dibarium ferrite (P4/mmm, tetragonal), magnetic moments in a 90° spiral by HSE06 -> largest spin moment on one atom 3.825 μB; vs experiment: BaFeO2.5 (monoclinic vacancy-ordered perovskite, P21/c): ordered moment 4.2 μB (for Fe, 300 K, neutron powder diffraction)
BiTl$_2$FeO$_6$ (P1, triclinic), up-up-down spin configuration by PBEsol -> largest spin moment on one atom 3.619 μB, energy relative to the parallel start -52.35 meV per Fe atom
Y2V2O7 (Fd-3m), +1.5% biaxial strain in the (111) plane by HSE06 -> largest spin moment on one atom 1.011 μB
uranous-uranic oxide (Cmmm, orthorhombic), relaxed from Cmmm by HSE12s -> largest spin moment on one atom 0.851 μB
C$_6$H$_{23}$N$_3$NiO$_7$Se (P$\bar{1}$, triclinic), keeping the C$_6$H$_{23}$N$_3$NiO$_7$S lattice by HSE06 -> largest spin moment on one atom 1.730 μB
BaMoAsO$_6$ (P$\bar{3}$1m, trigonal) by HSE06 -> largest spin moment on one atom 0.820 μB
Cs2LiCrBr6 (P-3m1), spins 120° spiral by HSE06 -> largest spin moment on one atom 3.029 μB, energy relative to the parallel start -0.605 meV per Cr atom
molybdenum(IV) bromide (C2/m, monoclinic), [001] axis strained by +1.6%, remaining dimensions unchanged by r2SCAN+rVV10 -> largest spin moment on one atom 0.830 μB
NiAg$_2$Mn$_2$O$_6$ (R3, rhombohedral) by B1WC -> largest spin moment on one atom 2.880 μB
Ta$_2$VS$_2$Se$_4$ (P3m1, trigonal) by mBEEF -> largest spin moment on one atom 1.362 μB
zinc-blende manganese monotelluride by MS-PBEl -> largest spin moment on one atom 4.451 μB; vs experiment: MnTe (NiAs type, P63/mmc): ordered moment 5 μB (for Mn)
RbGdSeS (P2/m, monoclinic), keeping the CsGdSeS lattice by r2SCAN0 -> largest spin moment on one atom 7.048 μB